First-principles data

According to SevenNet-0 (machine-learned potential), hexagonal Ba$_{3}$Ca (space group P-6m2) has a lowest Γ-point phonon frequency excluding acoustic modes (imaginary reported as negative) of 23.25 cm-1.
According to PET-OMat-S (machine-learned potential), cubic ScRhNiHg (space group F-43m) has a lowest Γ-point phonon frequency excluding acoustic modes (imaginary reported as negative) of 128.2 cm-1.
According to DFT-HSE06, tetragonal digallium pentatelluride (space group I4/m) has a lowest Γ-point phonon frequency excluding acoustic modes (imaginary reported as negative) of 64.25 cm-1.
According to DFT-PBEsol, Al2ZrTi (space group P4mm) has a lowest Γ-point phonon frequency excluding acoustic modes (imaginary reported as negative) of 123.1 cm-1.
At the HSE12 level, LaPtSi (space group I41md) (-1.5% biaxial strain in the (001) plane) shows a lowest Γ-point phonon frequency excluding acoustic modes (imaginary reported as negative) of 70.46 cm-1.
According to PET-OMAD-S (machine-learned potential), orthorhombic Hf$_{2}$TiN$_{3}$ (space group Immm) has a lowest Γ-point phonon frequency excluding acoustic modes (imaginary reported as negative) of 135.7 cm-1.
At the MACE-MPA-0 (machine-learned potential) level, ScIn2AlN4 (space group P2/m) shows a lowest Γ-point phonon frequency excluding acoustic modes (imaginary reported as negative) of 103.3 cm-1.
At the DFT-r2SCAN level, tetragonal IrTaO$_{4}$ (space group I4$_{1}$md) shows a lowest Γ-point phonon frequency excluding acoustic modes (imaginary reported as negative) of 116.4 cm-1.
According to DFT-HSE06, rock-salt zirconium carbide (-2% [111] uniaxial strain) has a lowest Γ-point phonon frequency excluding acoustic modes (imaginary reported as negative) of 395.9 cm-1.
At the PET-OMat-S (machine-learned potential) level, tetragonal Zr$_{2}$PdSi$_{2}$ (space group P4/mbm) shows a lowest Γ-point phonon frequency excluding acoustic modes (imaginary reported as negative) of 92.58 cm-1.
At the SevenNet-0 (machine-learned potential) level, rhombohedral Cd$_{2}$Zn$_{3}$Se$_{4}$Te (space group R3m) shows a lowest Γ-point phonon frequency excluding acoustic modes (imaginary reported as negative) of 24.55 cm-1.
According to DFT-PBEsol, alpha-quartz silica (space group P3$_{2}$21) (+1% (0001) biaxial strain) has a lowest Γ-point phonon frequency excluding acoustic modes (imaginary reported as negative) of 114.2 cm-1, a mean κ$_{lat}$ (T = 300 K) of 4.298 W m-1 K-1, a κ$_{lat}$ ⊥ c at room temperature of 3.518 W m-1 K-1, a κ$_{L}$ along the c axis at room temperature of 5.859 W m-1 K-1 and a directionally averaged lattice thermal conductivity at room temperature without isotope scattering of 4.306 W m-1 K-1. In experiments on unstrained SiO2 (P3121), the thermal conductivity is 6.21 W/(m K) (single crystal, in the basal plane, 300 K, TPRC recommended value from compiled measurements). In experiments on unstrained SiO2 (low quartz, P3121), the thermal conductivity is 10.4 W/(m K) (single crystal, along c, 298 K). In experiments on unstrained SiO2 (low-quartz, P3121), the thermal conductivity is 7.6 W/(m K) (298 K, average over crystal directions).